First-principles data

Compound & Space group & System & Functional & Remark & Result & expt. \\
\hline
VNbC2 & No. 187 & - & HISS & - & N(E) within ~0.2 eV of EF 0.442 states/eV per atom; avg. Fermi velocity vF 5.647 10⁵ m/s & - \\
Al2GeS & I-42d & - & r2SCAN & without LO-TO splitting & highest optical phonon frequency at Γ 400 cm⁻¹ & - \\
hcp Zn & P63/mmc & started as Cmcm & LDA & - & ρλ perpendicular to the c-axis 9.959 10⁻¹⁶ Ω m²; (ρλ)_c 7.739 10⁻¹⁶ Ω m² & - \\
Hf2TaAlC4 & Pmmm & - & optPBE-vdW & - & volume per atom 12 Å^3/atom & - \\
BaCu2GeSe4 & No. 23 & -0.75% biaxial strain in the (001) plane & LDA & - & strain energy per atom 0.717 meV/atom; half-trace of the in-plane stress tensor (compression negative) -0.607 GPa & - \\
LaCuS2 & No. 166 & - & PBEsol & - & ΔHf -1.3 eV per atom & - \\
KTlSr2Br6 & No. 146 & - & PBEsol & - & K0 19 GPa & - \\
SnGeSi2O8 & No. 71 & - & PBEsol & - & transverse acoustic velocity vT in polycrystalline form 5.010 km/s; Debye characteristic temperature from elastic data 788.4 K & - \\
AgZnVS4 & No. 82 & - & r2SCAN & - & volume per atom 23 Å^3/atom & - \\
Cd5ZnSTe5 & No. 156 & - & PBEsol & - & C33 78.77 GPa; C44 12.64 GPa; isotropic Poisson ratio (VRH) 0.347; longitudinal acoustic velocity (polycrystalline average) 3.353 km/s; transverse acoustic velocity vT in polycrystalline form 1.622 km/s; Debye characteristic temperature from elastic data 171.9 K & - \\
PbSe & No. 11 & at 1.5 GPa & LDA & - & wavenumber of the lowest-lying optical phonon at the Brillouin zone centre (negative if imaginary) 28.04 cm⁻¹ & - \\
NiAl & No. 198 & - & r2SCAN & - & K0 170 GPa & NiAl (Pm-3m): bulk modulus 158 GPa \\
RuIn3 & No. 136 & +2.4% shear strain between [001] and [110] & HSE06 & - & calculated band gap 0.6 eV & - \\
VCrB2 & No. 38 & at 5 GPa & optB86b-vdW & - & N(E) within ~0.2 eV of EF 0.555 states/eV per atom; avg. Fermi velocity vF 3.475 10⁵ m/s & - \\
Y2Ir2Cu & No. 71 & - & PBEsol & - & N(E) within ~0.2 eV of EF 0.609 states/eV per atom & - \\
Mo4Se3 & No. 166 & on the lattice of Bi4Se3 & HISS & - & magnetic moment 0.9 μ_B/atom & - \\
MnSi2 & P4/mmm & - & HSE06 & doubtful: differences from other cells or methods may come from unequal k-meshes, smearings or other settings & wavenumber of the lowest-lying optical phonon at the Brillouin zone centre (negative if imaginary) 212.7 cm⁻¹ & - \\
Ni2SiO4 & No. 227 & +3% biaxial strain in the (111) plane & vdW-DF & - & magnetic moment 0.6 μ_B/atom & - \\
ScNbAs & No. 129 & - & PBEsol & - & N(E) within ~0.2 eV of EF 0.572 states/eV per atom; direction-averaged Drude plasma frequency 3.803 eV; in-plane Drude plasma frequency 4.303 eV; intraband plasma energy for polarisation parallel to the c axis 2.520 eV; product of resistivity and electron mean free path, averaged over directions 16.51 10⁻¹⁶ Ω m²; ρλ perpendicular to the c-axis 13.40 10⁻¹⁶ Ω m² & - \\
Sc2ZrTe4 & No. 65 & - & PBEsol & without LO-TO splitting & highest optical phonon frequency at Γ 241 cm⁻¹ & - \\
Hf2V2CN2 & No. 44 & - & HSE06 & - & ΔHf -1.0 eV per atom & - \\
Sr3PBr3 & No. 221 & - & LDA & - & effective mass of electrons 0.34 m_0 & - \\
Al2BPAs2 & No. 156 & - & HSE06 & - & calculated band gap 1.1 eV & - \\
PbBrI & No. 166 & at 3 GPa & HSE06+D3 & - & wavenumber of the lowest-lying optical phonon at the Brillouin zone centre (negative if imaginary) 23.42 cm⁻¹ & - \\
Cu2GaBTe4 & No. 82 & -1% uniaxial strain along [100] & r2SCAN & - & wavenumber of the lowest-lying optical phonon at the Brillouin zone centre (negative if imaginary) 63.02 cm⁻¹ & - \\
Ta2Ru3Al & No. 123 & - & r2SCAN & - & N(E) within ~0.2 eV of EF 0.767 states/eV per atom; direction-averaged Drude plasma frequency 3.932 eV; in-plane Drude plasma frequency 4.705 eV; intraband plasma energy for polarisation parallel to the c axis 1.451 eV; product of resistivity and electron mean free path, averaged over directions 12.35 10⁻¹⁶ Ω m²; ρλ perpendicular to the c-axis 8.849 10⁻¹⁶ Ω m² & - \\
ZnCd3SSeTe2 & Cm & - & revPBE0 & - & calculated band gap 2.1 eV & - \\
Zn2ScGa3O8 & R-3m & - & SevenNet-0 (machine-learned potential) & - & volume per atom 11 Å^3/atom & - \\
LuSi & Cmcm & on the lattice of HfSi & MACE-MPA-0 (machine-learned potential) & without LO-TO splitting & highest optical phonon frequency at Γ 432 cm⁻¹ & - \\
Ti2V2Au & No. 139 & - & PBEsol & - & N(E) within ~0.2 eV of EF 1.021 states/eV per atom; G_Hill 46.40 GPa; Young's modulus (Voigt–Reuss–Hill average) 127.3 GPa; C11 246.7 GPa; C12 112.7 GPa; C13 144.0 GPa & - \\
Mo2N & No. 59 & - & PBEsol & - & N(E) within ~0.2 eV of EF 0.377 states/eV per atom; direction-averaged Drude plasma frequency 4.374 eV; product of resistivity and electron mean free path, averaged over directions 13.31 10⁻¹⁶ Ω m² & - \\
NaNbO3 & No. 99 & - & HSE06 & - & calculated lowest direct bandgap 4.071 eV & NaNbO3 (Pbcm): smallest direct gap 4.45 eV (295 K, spectroscopic ellipsometry) \\